{"compound": "CdMnCl4", "system": "sheet, +1% uniaxial strain in its plane, at right angles to a shortest lattice vector", "method": "DFT-PBE", "max. atomic spin moment ms [μ_B]": 4.460, "strain energy [meV/atom]": 0.332, "σ2D (uniaxial, tensile positive) [N/m]": 0.261}
{"compound": "RuNiGeSi", "space_group": "P21, no. 4", "system": "-1% uniaxial strain parallel to [010]", "method": "DFT-PBE", "volume [Å³ per atom]": 13.1}
{"compound": "LuSbN2F2", "space_group": "P-4m2, no. 115", "method": "PET-MAD-S 1.6 (machine-learned potential)", "volume [Å³ per atom]": 12.7}
{"compound": "FeAsCl", "space_group": "Pmn21, no. 31", "system": "at p = 5 GPa", "method": "DFT-PBEsol", "volume [Å³ per atom]": 15.0}
{"compound": "ZnFe2HfO6", "space_group": "R3, no. 146", "system": "+2.25% shear, axes [0001] and [11-20]", "method": "DFT-PBE", "calculated direct band gap [eV]": 0.821}
{"compound": "BiInSb2Te6", "system": "sheet", "method": "PBE+D3(BJ)", "remark": "doubtful", "electron affinity χ [eV]": 4.54}
{"compound": "yttrium orthotantalate", "space_group": "P-4m2, no. 115", "method": "r2SCAN+D3(BJ)", "remark": "doubtful", "effective mass of electrons [m₀]": 0.73}
{"compound": "Pb2SnTiO6", "space_group": "Fm-3m, no. 225", "system": "(001) biaxial strain, ε = -2.25%", "method": "DFT-PBEsol", "calculated density [g/cm^3]": 9.046, "average distance from each atom to its closest neighbor [Å]": 2.103, "shortest Pb–neighbor distance in the first coordination shell [Å]": 2.762, "first-shell Pb bond distance (max.) [Å]": 2.822, "out-of-plane strain normal to (001) [%]": 1.900}
{"compound": "ScYAl2O6", "space_group": "Fm-3m, no. 225", "method": "PW91", "effective mass of electrons [m₀]": 0.66}
{"compound": "HfZrGeSiO8", "space_group": "I-4", "method": "DFT-PBE", "formation enthalpy [eV/atom]": -2.83}
{"compound": "HfTa2MoC4", "space_group": "R3m, no. 160", "method": "r2SCAN+rVV10", "DOS within ~0.2 eV of EF [states/eV per atom]": 0.310}
{"compound": "platinum disulphide", "space_group": "P-3m1, no. 164", "method": "PBE+D3(BJ)", "Hill shear modulus [GPa]": 49.33, "Young's modulus E in the Hill approximation [GPa]": 116.7, "elastic modulus C11 [GPa]": 231.2, "elastic modulus C12 [GPa]": 65.08, "elastic modulus C13 [GPa]": 31.69, "elastic modulus C33 [GPa]": 38.75}
{"compound": "plumbous chloride", "space_group": "P63mc, no. 186", "method": "DFT (LDA)", "remark": "doubtful: it relaxed to a cell whose proportions differ from the given one's by over 8%; without LO-TO splitting", "maximum zone-center phonon frequency (no LO-TO splitting) [cm^-1]": 193}
{"compound": "molybdenum(IV) selenide", "system": "sheet, keeping the MoS2 lattice", "method": "DFT-PBEsol", "average distance from each atom to its closest neighbor [Å]": 2.493, "out-of-plane distance between the outermost atoms [Å]": 3.423, "average distance from the Se site to its 3 nearest neighbors [Å]": 2.493}
{"compound": "TiSn2Se6", "space_group": "C2/m, no. 12", "system": "-1.5% uniaxial strain parallel to [010]", "method": "PBE+D3(BJ)", "volume [Å³ per atom]": 23.8}
{"compound": "HfZrS4", "space_group": "P2/m, no. 10", "method": "HSE06@PBE", "calculated bandgap energy [eV]": 1.64}
{"compound": "ZrSnSe4", "system": "sheet", "method": "DFT-r2SCAN", "remark": "doubtful", "electron work function [eV]": 6.18}
{"compound": "ScRuGa2", "space_group": "Fm-3m, no. 225", "method": "r2SCAN+SOC", "formation enthalpy [eV/atom]": -0.57}
{"compound": "CrVBi2", "space_group": "P-3m1, no. 164", "system": "(0001) biaxial strain, ε = -0.8%", "method": "DFT-PBEsol", "out-of-plane strain normal to (0001) [%]": 0.910}
{"compound": "YFe2NiGa6", "space_group": "Pmmn, no. 59", "method": "DFT-PBE", "net magnetization [μB/atom]": 0.34}
{"compound": "Ni2Cu3", "space_group": "C2/m, no. 12", "system": "(001) biaxial strain, ε = -3%", "method": "PET-OMAD-S (machine-learned potential)", "volume [Å³ per atom]": 10.6}
{"compound": "SnSi5", "space_group": "Amm2", "method": "DFT-PBE", "Hill shear modulus [GPa]": 46.00, "Young's modulus E in the Hill approximation [GPa]": 114.5}
{"compound": "AgCuZn2", "space_group": "P4/mmm, no. 123", "system": "[110] axis strained by +4.5%, remaining dimensions unchanged", "method": "DFT-PBE", "DOS within ~0.2 eV of EF [states/eV per atom]": 0.261, "avg. Fermi velocity vF [10⁵ m/s]": 11.93, "strain energy [meV/atom]": 12.64, "uniaxial stress (tension positive) [GPa]": 6.145}
{"compound": "gallium(III) antimonide", "space_group": "P4/mmm, no. 123", "method": "MACE-MPA-0 (machine-learned potential)", "volume [Å³ per atom]": 24.1}
{"compound": "SnPtSe4", "space_group": "P-3m1, no. 164", "system": "ε_biax = +1.5% in the (0001) plane, all other strains zero", "method": "rVV10", "calculated bandgap energy [eV]": 0.00}
{"compound": "CdGeCO", "space_group": "R3m", "system": "on the lattice of SnGeCO", "method": "DFT-PBEsol", "average distance from each atom to its closest neighbor [Å]": 2.021, "average distance from the Cd site to its 4 nearest neighbors [Å]": 2.198}
{"compound": "rock salt calcium monosulfide", "system": "+4.5% shear, axes [110] and [001]", "experiment": "unstrained CaS (Fm-3m): band gap = 4.4 eV (indirect)", "method": "mBJ", "remark": "doubtful", "calculated bandgap energy [eV]": 0.29}
{"compound": "monoclinic InGaO3", "space_group": "C2/m", "system": "at 10 GPa", "experiment": "InGaO3 (P63/mmc) at ambient pressure: volume = 11.42 Å³/atom (diffraction)", "method": "DFT-PBE", "volume [Å³ per atom]": 12.0}
{"compound": "CoNiF4", "space_group": "Cmmm, no. 65", "system": "(001) biaxial strain, ε = +1.2%", "method": "DFT-PBE", "calculated bandgap energy [eV]": 0.50}
{"compound": "D022 VAl3", "space_group": "I4/mmm", "system": "+3.6% biaxial strain in the (001) plane", "method": "PET-MAD-S 1.6 (machine-learned potential)", "remark": "without LO-TO splitting", "maximum zone-center phonon frequency (no LO-TO splitting) [cm^-1]": 345}
{"compound": "VMoS2Te2", "space_group": "P3m1, no. 156", "method": "DFT (LDA)", "net magnetization [μB/atom]": 0.11}
{"compound": "Zr2SSe3", "space_group": "P3m1", "method": "GFN1-xTB (tight binding)", "remark": "doubtful: it relaxed to a cell whose proportions differ from the given one's by over 8%", "elastic modulus C33 [GPa]": 55.53, "elastic modulus C44 [GPa]": 7.77}